First-principles data

CuP$_{4}$S$_{3}$I in P$\bar{1}$ was studied in HSE06 hybrid DFT, where its calculated band gap equals 2.69 eV.
Within r2SCAN meta-GGA, Na$_{2}$ScIO$_{6}$ in R$\bar{3}$ is found to have an electronic permittivity of 3.62, a lowest optical vibration at Γ of 73 cm⁻¹, a highest vibration at Γ, with the longitudinal shift of 840 cm⁻¹ and a mean frequency of the polar vibrations of 134 cm⁻¹.
Tl₂PdLi in Fm3̄m was studied in GGA-PBEsol, where its logarithmic mean energy of the phonons that couple equals 6.6 meV, its London penetration depth without defects equals 34 nm and its product of λ and the phonons' mean square energy equals 72 meV².
Within HSE06 hybrid DFT, double perovskite Cs$_{2}$AgInBr$_{6}$ is found to have a calculated least direct gap of 1.28 eV. In experiments on it, the optical gap is 2.36 eV (powder, diffuse reflectance).
Within r2SCAN, at 0 K, by one route, NbOBr$_{2}$ in C2 is found to have a spontaneous polarisation of 22.1 μC/cm².
Within HSE06 hybrid DFT, CsAgPdCl$_{6}$ in F$\bar{4}$3m is found to have a calculated band gap of 1.14 eV.
Tl$_{2}$AcAgTe$_{3}$ in R3m was studied in r2SCAN meta-GGA, where its electronic permittivity equals 9.16.
Within r2SCAN+rVV10, In$_{3}$SeBr$_{3}$ in P2$_{1}$ is found to have a net moment of 0.00 μB/atom.
TiNb$_{2}$Cd in P4mm was studied in r2SCAN+rVV10, where its density equals 7.92 g/cm³, its cohesive energy equals 4.92 eV/atom and its states at Fermi level equals 0.752 per eV per atom.
Rb$_{2}$InSn$_{3}$O$_{8}$ in R$\bar{3}$m was studied in r2SCAN meta-GGA, where its net moment equals 0.00 μB/atom.
SrLaOs$_{2}$N$_{4}$ in P4/mmm was studied in r2SCAN meta-GGA, where its volume equals 14.5 Å³/atom.
Mg$_{2}$Cu in Fddd was studied in r2SCAN+rVV10, where its volume equals 17.6 Å³/atom. As measured, it has a volume of 18.22 Å³/atom (diffraction).
K2PtCl4 in P4/mmm was studied in GGA-PBE, where its density equals 3.18 g/cm³, its energy above competing phases equals -7 meV/atom and its cohesive energy equals 3.24 eV/atom. Experimentally, K2PtCl4 (P4/mmm) has a density of 3.3 g/cm³.
Within r2SCAN meta-GGA, NiSb$_{3}$ in Im$\bar{3}$ is found to have a coherence length without defects in r2SCAN of 1236 nm, a London penetration depth without defects in r2SCAN of 61 nm, a product of λ and the phonons' mean square energy of 93 meV² and a logarithmic mean energy of the phonons that couple in r2SCAN of 12.1 meV.
CsNb$_{9}$Se$_{18}$ in P$\bar{3}$m1 was studied in r2SCAN meta-GGA (remark: the magnetic order is undecided), where its net moment equals 0.10 μB/atom.
La$_{13}$Sc$_{11}$O$_{36}$ in P$\bar{1}$ was studied in r2SCAN meta-GGA, where its electronic permittivity equals 4.61, its lowest optical vibration at Γ equals 58 cm⁻¹, its highest vibration at Γ, with the longitudinal shift equals 665 cm⁻¹ and its mean frequency of the polar vibrations equals 129 cm⁻¹.
Li$_{2}$B$_{3}$N$_{3}$Br$_{2}$ in P321 was studied in r2SCAN+rVV10, where its density equals 2.59 g/cm³, its energy above competing phases equals 33 meV/atom and its cohesive energy equals 5.46 eV/atom.
Within Boltzmann equation in r2SCAN, SrLaBr$_{5}$ in P2$_{1}$/c (temperature: 300) is found to have a mean lattice thermal conductivity in r2SCAN at 300 K of 0.56 W/(m K), a lattice thermal conductivity in its worst direction at 300 K by the Boltzmann equation in r2SCAN of 0.51 W/(m K), a ratio of the best direction's lattice thermal conductivity to the worst's at 300 K by the Boltzmann equation in r2SCAN of 1.21, a mean width of the phonons, as a share of their frequency, at 300 K by the Boltzmann equation in r2SCAN of 5.5 % and a share of the lattice thermal conductivity that is tunnelling between modes at 300 K by the Boltzmann equation in r2SCAN of 46 %.
Na$_{2}$Be$_{2}$O$_{3}$ in C2/m was studied in r2SCAN meta-GGA (remark: without LO-TO splitting), where its top optical phonon equals 935 cm-1.
Within r2SCAN meta-GGA, TaMoS in P4/nmm is found to have a net moment of 0.00 μB/atom.
Y$_{3}$Tc in Pnma was studied in PBEsol, at 300 K with vibrations, where its volume at 300 K with vibrations by PBEsol equals 26.03 Å³ per atom.
Within HSE06 hybrid DFT, CuN3 in Cmcm is found to have a calculated least direct gap of 3.56 eV. In experiments on CuN3 (I41/a), the band gap is 4.17 eV.
Within r2SCAN+rVV10, Na2SnSe3 in P21/c is found to have an energy of formation of -0.92 eV/atom.
Within HSE06 hybrid DFT, ThRhBi in Pnma is found to have a calculated least direct gap of 0.63 eV.